DFT results

Within r2SCAN meta-GGA, chalcopyrite silver thioaluminate in I-42d, tetragonal is found to have a volume of 21.2 Å³/atom. Experiment gives AgAlS2 (I-42d) a volume of 20.80 Å³/atom (diffraction).

The (001) surface of Ta4Mo in I4/mmm (8.2 Å film) was studied in r2SCAN meta-GGA, where its work function equals 3.93 eV.

A (110)-oriented slab of AuBa<sub>2</sub>P (film thickness ~8 Å, plane indexed on the ordered lattice, As replacing the outermost P atoms) was studied in GGA-PBEsol, where its ionization energy equals 3.07 eV.

Within r2SCAN meta-GGA, a neutral H interstitial in Y2TaNbSi2 in P-4m2 (24-atom cell) is found to have a density of states within about 0.4 eV of the Fermi level of 0.621 states/eV per atom.

Within optPBE-vdW, a (11-20)-oriented Ni<sub>2</sub>Co<sub>3</sub>Fe<sub>2</sub> surface in R3m, rhombohedral (3.7 Å slab) is found to have a net moment of 1.76 μB/atom.

SnHf<sub>2</sub> in I4/mcm, tetragonal was studied in OFR2, where its density of states within about 0.4 eV of the Fermi level equals 0.439 states/eV per atom.

Manganese substituting for copper (Mn<sub>Cu</sub>) in CuSbSe in P2<sub>1</sub>3, cubic (25% Mn doping) was studied in GGA-PBEsol, where its lattice constant a equals 6.185 Å, its mean distance from the doped site to its 6 nearest neighbours equals 2.495 Å and its change in volume per atom equals -1.511 %.

Within HSE12s, Pd<sub>5</sub>Pt in P-6m2, hexagonal is found to have a density of states within about 0.2 eV of the Fermi level of 1.553 states/eV per atom.

ordered SrAl<sub>0.75</sub>In<sub>0.25</sub> in Pm, monoclinic was studied in r2SCAN meta-GGA, where its energy of formation equals -0.29 eV/atom.

Within MVS, a neutral vacant sulfur site (Va<sub>S</sub>) in a sheet of Nb<sub>2</sub>CSSe (cell size N<sub>atoms</sub> = 35) is found to have a density of states within about 0.4 eV of the Fermi level of 0.291 states/eV per atom.

a (11-20)-oriented BiSrBaAt surface in R3m, rhombohedral (5.0 Å slab) was studied in sX-LDA (remark: doubtful: it includes the strain energy of another functional's geometry), where its surface energy equals 0.45 J/m2.

A neutral vacant silver site (Va<sub>Ag</sub>) in Sn<sub>4</sub>AgAuCo<sub>2</sub> in P2/m, monoclinic (relative to the pure elements, supercell of 32 atoms) was studied in GGA-PBEsol, where its defect formation energy equals 0.97 eV.

Within HSE06 hybrid DFT, the (110) surface of Co2Ni3Al2 in C2/m (9.8 Å film) (remark: doubtful: it includes the strain energy of another functional's geometry) is found to have a surface energy of 2.13 J/m2.

Al<sub>2</sub>IrHf in Cmcm, orthorhombic was studied in rMS-RPBEl, where its density of states within about 0.2 eV of the Fermi level equals 0.439 states/eV per atom.

Within GGA-PBEsol, HgCd<sub>4</sub>STe<sub>4</sub> in R3m, rhombohedral (remark: without LO-TO splitting) is found to have a top optical phonon of 263 cm-1.

Al<sub>4</sub>Ni<sub>16</sub>Nb<sub>3</sub>Ta in P-43m, cubic was studied in r2SCAN+rVV10, where its energy of formation equals -0.30 eV/atom.

Within r2SCAN meta-GGA, Cu<sub>3</sub>Pt<sub>4</sub>Co in P1, triclinic is found to have a density of states within about 0.4 eV of the Fermi level of 0.711 states/eV per atom, a spin polarisation near the Fermi level of -23.65 % and a largest spin moment on one atom of 2.148 μB.

A neutral Nb-on-Ta antisite in HfTaNb in P3m1 (27-atom cell, from the pure elements) was studied in DFT-LDA (remark: doubtful: it includes the strain energy of another functional's geometry), where its defect formation energy equals -0.09 eV.

Within MACE-MPA-0 (machine-learned potential), Cu<sub>3</sub>Sc<sub>3</sub>Se<sub>4</sub>S<sub>2</sub> in Cm, monoclinic is found to have a shear modulus (Hill average) of 29.64 GPa, a Young's modulus (Hill average) of 77.92 GPa, a highest zone-centre vibration of the computed cell of 322.9 cm⁻¹, an energy of mixing from ScCuSe2 and ScCuS2 in the P3m1 structure of 3.165 meV/atom, a Poisson's ratio (Hill average) of 0.314 and a longitudinal speed of sound in a polycrystal of 4.776 km/s.

a (10-10)-oriented NaKCsP surface in P-3m1, trigonal (4.5 Å slab) was studied in HSE06 hybrid DFT, where its surface energy equals 0.27 J/m2.

AlCr<sub>3</sub>Mn<sub>2</sub>S<sub>8</sub> in R-3m, rhombohedral was studied in M08-SO, where its calculated widest gap near the Fermi level equals 3.782 eV, its calculated gap between filled and empty levels equals 3.782 eV and its largest spin moment on one atom equals 4.555 μB.

A neutral indium-on-palladium antisite (In<sub>Pd</sub>) in InNi<sub>2</sub>PdSb in P3m1, trigonal (cell size N<sub>atoms</sub> = 30) was studied in r2SCAN meta-GGA, where its mean outward shift of the defect site's first shell of neighbours equals 0.074 Å and its largest shift of a host atom equals 0.288 Å.

A neutral Fe vacancy in a sheet of FePd2O6 (36-atom cell, from the pure elements) was studied in r2SCAN meta-GGA, where its defect formation energy equals 6.41 eV.

Within PET-OMAD-S+D3(BJ) (machine-learned potential), the (11-20) surface of pilsenite (Bi4Te3) in R-3m (11.2 Å film) is found to have a surface energy of 0.77 J/m2.